Computed values

With hybrid DFT (HSE06), we obtain for tetragonal sodium copper telluride (NaCuTe) (P4/nmm) a calculated direct gap Eg^dir of 1.74 eV and a calculated band gap including spin-orbit coupling of 1.52 eV. When CaCd2P2 (P-3m1) is measured, the band gap is 1.58 eV (powder, photoluminescence). Calculations on trigonal calcium cadmium phosphide (CaCd₂P₂) (P3̄m1) with hybrid DFT (HSE06) yield a calculated direct gap Eg^dir of 1.60 eV. Measurements on KCuZnTe2 (tetragonal, I4/mmm) find a density of 5.172 g/cm³ (calculated from X-ray cell). Calculations on tetragonal potassium copper zinc telluride (KCuZnTe₂) (I4̄m2) with hybrid DFT (HSE06) yield a calculated direct gap Eg^dir of 1.87 eV, a density ρ of 5.04 g/cc and a formation energy ΔEcp relative to the most competing phases of 17 meV per atom. Experiment gives Ag2Ta4O11 (R-3c) a band gap of 3.9 eV (powder). With hybrid DFT (HSE06), we obtain for rhombohedral silver tantalum oxide (Ag₂Ta₄O₁₁) (R3̄c) a calculated direct gap Eg^dir of 4.20 eV and a calculated band gap including spin-orbit coupling of 4.10 eV. Calculations on 1T-Sc₂CCl₂ (P3̄m1) with hybrid DFT (HSE06) yield a calculated direct gap Eg^dir of 2.01 eV. With hybrid DFT (HSE06), we obtain for monoclinic BaHCl₃ (P2₁/c) a calculated direct gap Eg^dir of 6.84 eV. Calculations on monoclinic aluminum vanadium oxide (Al₂V₂O₇) (C2/c) with r²SCAN+U yield a calculated direct gap Eg^dir of 1.02 eV. With hybrid DFT (HSE06), we obtain for SnC2O4 (C2/c) a calculated direct gap Eg^dir of 3.84 eV. With hybrid DFT (HSE06), we obtain for monoclinic samarium bismuth oxide (SmBiO₄) (C2/c) (remark: 4f levels left out) a calculated direct gap Eg^dir of 2.33 eV. Calculations on Zn3Mn2Ta4O16 (P1) with hybrid DFT (HSE06) yield a calculated direct gap Eg^dir of 3.29 eV. Measurements on Bi2MgO6 (P42/mnm) find an optical gap of 1.8 eV (diffuse reflectance) and a band gap of 1.8 eV (powder, optical band gap). Calculations on trirutile magnesium bismuthate with r²SCAN+U+rVV10 yield a calculated direct gap Eg^dir of 0.13 eV and a calculated band gap including spin-orbit coupling of 0.18 eV. In experiments on AgCuZnSnSe4 (alloy, I-4), the band gap is 1.12 eV (film). With hybrid DFT (HSE06), we obtain for kesterite AgCuZnSnSe₄ a calculated direct gap Eg^dir of 0.79 eV. Calculations on monoclinic TlLaP₂S₆ (P2₁/c) with hybrid DFT (HSE06) yield a calculated direct gap Eg^dir of 3.65 eV and a calculated band gap including spin-orbit coupling of 3.53 eV. As measured, NaSbS2 (C2/c) has an optical gap of 1.73 eV (at room temperature, by diffuse reflectance, on a powder). As measured, NaSbS2 (alloy, Fm-3m) has a smallest direct gap of 2.0 eV (film, optical absorption). Calculations on monoclinic sodium antimony disulfide (C2/c) with hybrid DFT (HSE06) yield a calculated direct gap Eg^dir of 1.59 eV and a calculated band gap including spin-orbit coupling of 1.51 eV. With hybrid DFT (HSE06), we obtain for triclinic Ge₂Te₃ (P1̄) a calculated direct gap Eg^dir of 1.79 eV and a calculated band gap including spin-orbit coupling of 1.62 eV. With hybrid DFT (HSE06), we obtain for monoclinic Ba₂PbTeO₆ (C2/m) a calculated direct gap Eg^dir of 4.09 eV, a calculated band gap including spin-orbit coupling of 2.92 eV, a density ρ of 7.23 g/cc and a formation energy ΔEcp relative to the most competing phases of -8 meV per atom. With hybrid DFT (HSE06), we obtain for rhombohedral CaAl₂Sb₂O₇ (R32) a calculated direct gap Eg^dir of 4.70 eV, a calculated band gap including spin-orbit coupling of 4.35 eV, a density ρ of 4.07 g/cc and a formation energy ΔEcp relative to the most competing phases of 43 meV per atom. With hybrid DFT (HSE06), we obtain for tetragonal iridium tantalum oxide (IrTaO₄) (I4₁md) a calculated direct gap Eg^dir of 2.51 eV. With hybrid DFT (HSE06), we obtain for tetragonal zinc beryllium telluride (ZnBeTe₂) (P4̄m2) a calculated direct gap Eg^dir of 2.82 eV. With DFT (r2SCAN), we obtain for BaMg2O3 (Immm) (no spin) a calculated direct gap Eg^dir of 4.03 eV. Calculations on monoclinic ZnPSeS₂ (C2/m) with hybrid DFT (HSE06) yield a calculated direct gap Eg^dir of 3.15 eV and a calculated band gap including spin-orbit coupling of 2.75 eV. With hybrid DFT (HSE06), we obtain for rhombohedral MgCdPo₂ (R3m) a calculated direct gap Eg^dir of 0.84 eV and a calculated band gap including spin-orbit coupling of 0.00 eV. With hybrid DFT (HSE06), we obtain for In3AsS3 (Cm) a calculated direct gap Eg^dir of 1.76 eV and a calculated band gap including spin-orbit coupling of 1.71 eV. With hybrid DFT (HSE06), we obtain for hexagonal calcium indium phosphide (CaIn₂P₂) (P6₃/mmc) a calculated direct gap Eg^dir of 1.33 eV and a calculated band gap including spin-orbit coupling of 1.15 eV. Calculations on Hg2BeTe3 (Cmc21) with hybrid DFT (HSE06) yield a calculated direct gap Eg^dir of 1.16 eV and a calculated band gap including spin-orbit coupling of 0.86 eV. With hybrid DFT (HSE06), we obtain for orthorhombic lanthanum cobalt oxide (La₄Co₃O₉) (Pnma) a calculated direct gap Eg^dir of 3.11 eV. With hybrid DFT (HSE06), we obtain for Sn3S4 (C2/m) a calculated direct gap Eg^dir of 0.74 eV and a calculated band gap including spin-orbit coupling of 0.74 eV. Measurements on Cu2MgSiSe4 (Pmn21) find a density of 4.676 g/cm³ (orthorhombic, single crystal, calculated from X-ray cell). Calculations on wurtz-stannite Cu₂MgSiSe₄ with r²SCANh yield a calculated direct gap Eg^dir of 2.06 eV, a calculated band gap including spin-orbit coupling of 2.04 eV, a density ρ of 4.68 g/cc and a formation energy ΔEcp relative to the most competing phases of -8 meV per atom. With hybrid DFT (HSE06), we obtain for orthorhombic titanium tin oxide (Ti₃SnO₈) (Cmmm) a calculated direct gap Eg^dir of 3.42 eV, a calculated band gap including spin-orbit coupling of 3.42 eV, a density ρ of 5.03 g/cc and a formation energy ΔEcp relative to the most competing phases of 48 meV per atom. Calculations on tetragonal PZT 50/50 (P4mm) with r²SCAN+U yield a calculated direct gap Eg^dir of 3.39 eV. When LiGaSe2 (Pna21) is measured, the band gap is 3.3 eV (powder, diffuse reflectance). With hybrid DFT (HSE06), we obtain for orthorhombic lithium gallium selenide (Pna2₁) a calculated direct gap Eg^dir of 3.26 eV and a calculated band gap including spin-orbit coupling of 3.15 eV. With hybrid DFT (HSE06), we obtain for orthorhombic bismuth gallium oxide (Bi₃GaO₆) (Cmc2₁) a calculated direct gap Eg^dir of 3.87 eV and a calculated band gap including spin-orbit coupling of 3.01 eV.